DFT results

Task: estimate the PBE+U result for Li3Mn3AgO6 (P1).
Answer: net magnetic moment μ 0.0 μ_B/atom

Task: estimate the PBE+U result for Cd1 Co2 O5 Si1 (#129).
Answer: net magnetic moment μ 0.0 μ_B/atom

Q: What does DFT-PBEsol give for Mn4GaAlB4 (C2/m) (+1.5% biaxial strain in the (010) plane, other dimensions held)?
A: The net magnetic moment μ is 0.2 μ_B/atom.

Q: What does revPBE give for Mn6ZnGeC2 (P4/mmm)?
A: The net magnetic moment μ is 0.8 μ_B/atom.

Q: What does DFT-r2SCAN give for Fe1 O6 Sr2 Ti1 (#225) (remark: doubtful: the run may have ended in a false, metastable or unconverged electronic or spin state)?
A: The net magnetic moment μ is 0.2 μ_B/atom.

Task: estimate the PW91 result for CoAg2Al (P3m1) (remark: doubtful).
Answer: net magnetic moment μ 0.3 μ_B/atom

Task: estimate the SCAN result for V6GaPb (Pm-3).
Answer: net magnetic moment μ 0.3 μ_B/atom

Q: What does WC give for tetragonal SrRuO₃ (#140) (uniaxial strain ∥ [100]: +3.6%, transverse dimensions constant)?
A: The net magnetic moment μ is 0.3 μ_B/atom.
In the lab, unstrained SrRuO3 (orthorhombic distorted perovskite (GdFeO3 type), Pnma) shows a saturation moment per atom of 0.28 μB (high-field magnetization).